Calculated properties

MoGeSi (space group P-62m) was studied in vdW-DF3-opt1, where its formation energy equals 0.1 eV per atom.
ZrVS4 (space group Cm) was studied in r2SCAN+D3(BJ), where its mean distance from the V site to its 6 nearest neighbours equals 2.406 Å.
ordered Cd0.75Hg0.25Te (space group R3m) was studied in HSE, where its theoretical smallest direct gap equals 0.918 eV. Measurements on Cd0.75Hg0.25Te (alloy, F-43m) find an optical gap of 1.03 eV (film, electrodeposited, annealed at 300 C, optical absorption).
Within SevenNet-l3i5 (machine-learned potential), HgHfPd (space group P4/nmm) is found to have a volume of 20 Å³ per atom.
MgZn3Se2Te2 (space group P3m1) (on the lattice of CdZn3Se2Te2) was studied in HSE, where its theoretical band gap equals 1.4 eV.
MgSnBi2 (space group I-42d) was studied in GGA-PBEsol, where its formation energy equals 0.0 eV per atom.
CoRh4Al5 (space group P4/m) was studied in r²SCAN, where its theoretical band gap equals 0.0 eV.
Sn2TiSe4Te2 (space group C2/m) (at 3 GPa) was studied in r2SCAN+D3(BJ), where its lowest optical phonon at the zone centre (negative if imaginary) equals 43.13 cm⁻¹.
LaInF6 (space group Fm-3m) was studied in HSE, where its volume equals 21 Å³ per atom.
Within BLYP, Co2HfSi2 (space group I4/mmm) (-3% biaxial strain in the (100) plane) is found to have a volume of 13 Å³ per atom.
AlBN2 (space group P-4m2) (-1% (001) biaxial strain) was studied in r²SCAN, where its lowest optical phonon at the zone centre (negative if imaginary) equals 242.2 cm⁻¹, its mean lattice thermal conductivity at 300 K equals 146.0 W/(m K), its lattice thermal conductivity across the c axis at 300 K equals 168.8 W/(m K), its lattice thermal conductivity along the c axis at 300 K equals 100.4 W/(m K) and its mean lattice thermal conductivity at 300 K with a single isotope of each element equals 150.3 W/(m K).
C3BrN (space group P21/m) was studied in HSE06+D3 (remark: without LO-TO splitting), where its highest zone-center phonon frequency equals 2391 cm⁻¹.
Within HISS, CsMg4PAs2 (space group P4/mmm) (under 4.5 GPa) is found to have a theoretical band gap of 1.8 eV.
CaLaCdCu (space group F-43m) was studied in GGA-PBEsol, where its volume equals 25 Å³ per atom.
Si2CGe (space group Fmm2) was studied in GFN1-xTB (tight binding) (remark: without LO-TO splitting), where its highest zone-center phonon frequency equals 601 cm⁻¹.
Within r²SCAN, W2NbVTe8 (space group Imm2) is found to have a largest spin moment on one atom of 1.579 μB.
Ti2TaNbGe4As4 (space group I4mm) was studied in PET-MAD-S 1.6 (machine-learned potential), where its transverse speed of sound in a polycrystal equals 3.135 km/s and its elastic Debye temperature equals 403.0 K.
Within r2SCAN+D3(BJ), As2TeSeCl2 (space group P-1) (remark: doubtful) is found to have a mean electronic relative permittivity of 8.443 and a long-wavelength refractive index (mean over directions) of 2.906.
Within r2SCAN0, zinc-blende InP (space group F-43m) (+2.4% uniaxial strain along [110], other dimensions held) is found to have a theoretical smallest direct gap of 2.043 eV. Experimentally, unstrained InP (zincblende, F-43m) has a band gap of 1.34 eV (298 K, direct).
Within MACE-MPA-0 (machine-learned potential), Co9CuPd2 (space group Immm) is found to have a bulk modulus of 184 GPa.
HfFeNiSi2 (space group I-4m2) was studied in r²SCAN (remark: without LO-TO splitting), where its highest zone-center phonon frequency equals 534 cm⁻¹.
MgGaAlSe3Te (space group P1) was studied in r²SCAN, where its mean electron effective mass equals 0.24 electron masses.
Bi2GaO4F (space group C2/m) was studied in GGA-PBEsol, where its volume equals 13 Å³ per atom.
Ba2LaRuO6 (space group R-3) (uniaxially strained by -2% along [11-20]) was studied in r²SCAN (remark: not the ground state), where its volume equals 16 Å³ per atom. Experiment gives unstrained Ba2LaRuO6 (P-1) a volume of 15.59 Å³/atom (diffraction).
Within LDA, In2PdNi (space group P4/mmm) (+2.25% shear strain between [001] and [100]) is found to have a lowest optical phonon at the zone centre (negative if imaginary) of 45.05 cm⁻¹.
ScAgGa (space group P-6m2) was studied in GGA-PBEsol, where its density of states within about 0.2 eV of the Fermi level equals 0.726 states/eV per atom, its mean Fermi velocity equals 4.320 10⁵ m/s, its shear modulus (Hill average) equals 51.26 GPa, its Young's modulus (Hill average) equals 130.6 GPa, its elastic constant C11 equals 199.0 GPa and its elastic constant C12 equals 77.47 GPa.
Within r2SCAN+rVV10, boron monophosphide (space group P-6m2) is found to have a lowest optical phonon at the zone centre (negative if imaginary) of 40.51 cm⁻¹.
Within r²SCAN, Ag4SiGeSeS5 (space group Cm) is found to have a theoretical band gap of 0.4 eV.
K2Cu2SeTe (space group P-6m2) was studied in PET-MAD-S 1.6 (machine-learned potential), where its volume equals 27 Å³ per atom.
Within GGA-PBEsol, SrCaAu2Ag2 (space group C2/m) is found to have a density of states within about 0.4 eV of the Fermi level of 0.345 states/eV per atom and a highest zone-centre vibration of the computed cell of 193.3 cm⁻¹.
Within PET-OMAD-S (machine-learned potential), AlB3P4 (space group Cm) is found to have a volume of 14 Å³ per atom.
Within r²SCAN, epsilon-Ag3Sn (space group Pmmn) is found to have a lattice constant a of 4.821 Å, a lattice constant b of 6.005 Å, a lattice constant c of 5.203 Å, a density of 9.753 g/cm³, a mean distance to the nearest neighbour of 2.955 Å and a shortest distance from Ag to its first shell of neighbours of 2.948 Å. Measurements on it find a = 2.99, c = 4.81 Å (on the paper's own axes) and a density of 9.83 g/cm³ (aged filings).